Compound & Symmetry & Case & Method & Remark & Mean atomic volume [Å^3/atom] & observed \\
\hline
21R-carborundum & R3m, no. 160 & (0001)-plane biaxial strain: +2% & EDIP (force field) & - & 10.7 & unstrained SiC (P3m1): volume 10.33 Å³/atom (diffraction) \\
Pd & Fm-3m & - & EAM (force field) & - & 14.7 & volume 14.75 Å³/atom (diffraction) \\
orthorhombic InGaNAs & Pmm2, no. 25 & - & PET-OMat-S (machine-learned potential) & - & 19.5 & - \\
1T-HfSe2 & P-3m1 & at 3 GPa & r²SCAN+D3(BJ) & - & 23.4 & - \\
monoclinic Au3Al2GaS6 & Cm, no. 8 & - & DFT-PBEsol & - & 21.6 & - \\
cubic strontium difluoride & Fm-3m, no. 225 & - & PET-OMat-S (machine-learned potential) & - & 16.8 & volume 16.26 Å³/atom (diffraction) \\
L12 lanthanum tristannide & Pm-3m, no. 221 & - & DFT-PBE & - & 27.8 & volume 27.34 Å³/atom (diffraction) \\
HfZrS2Se2 & Pm & - & r²SCAN+rVV10 & - & 24.0 & - \\
Ga2PAs & Cm & -1.5% uniaxial strain along [100] & GFN1-xTB (tight binding) & - & 23.0 & - \\
monoclinic GaAlO3 & Cm, no. 8 & under uniaxial strain of +2% in the [001] direction & DFT-PBEsol & - & 10.1 & - \\
purple plague (AuAl2) & Fm-3m, no. 225 & at 4 gigapascals & rev-vdW-DF2 & - & 17.8 & AuAl2 (Fm-3m) at ambient pressure: volume 18.00 Å³/atom (diffraction) \\
tetragonal Tb2BiO2 & I4/mmm, no. 139 & (100)-plane biaxial strain: -3% & DFT-PBE & - & 20.2 & - \\
orthorhombic NbPF & Cmmm, no. 65 & - & DFT-PBEsol & - & 15.9 & - \\
monoclinic MgZn3O4 & Cm, no. 8 & - & DFT-PBEsol & - & 11.9 & - \\
monoclinic CaMgOS & Pm, no. 6 & Pm-type order, 67% pairs of dissimilar atoms & MACE-MPA-0+D3(BJ) (machine-learned potential) & doubtful: the cells may differ in a second way, such as a distortion that only some of them made, so their differences needn't come from the stated change & 17.0 & - \\
orthorhombic CdMnZnS3 & Imm2, no. 44 & (001)-plane biaxial strain: -0.75% & PET-OMat-S+D3(BJ) (machine-learned potential) & - & 21.7 & - \\
cubic barium dichloride & Fm-3m, no. 225 & under uniaxial strain of +0.5% in the [001] direction & DFT (LDA) & - & 30.7 & unstrained BaCl2 (Fm-3m): volume 32.95 Å³/atom (diffraction) \\
Hf4PtSi3 & Pm & - & DFT-PBE & - & 17.9 & - \\
monoclinic In4Al2P3Sb3 & Cm, no. 8 & - & DFT (LDA) & - & 27.5 & - \\
TaVMoO8 & Cm & -1.5% biaxial strain in the (100) plane & PET-OMat-S (machine-learned potential) & - & 13.5 & - \\
trigonal Sn2SiGe3 & P3m1, no. 156 & - & DFT-PBE & - & 27.2 & - \\
orthorhombic PtNiSi2 & Pmn21, no. 31 & under uniaxial strain of -1% in the [010] direction & SevenNet-0 (machine-learned potential) & - & 13.8 & - \\
CoZnO2 & P3m1 & - & rigid-ion Morse (force field) & not the ground state & 11.8 & - \\
rhombohedral In3GaSb4 & R3m, no. 160 & - & DFT-r2SCAN & - & 33.6 & - \\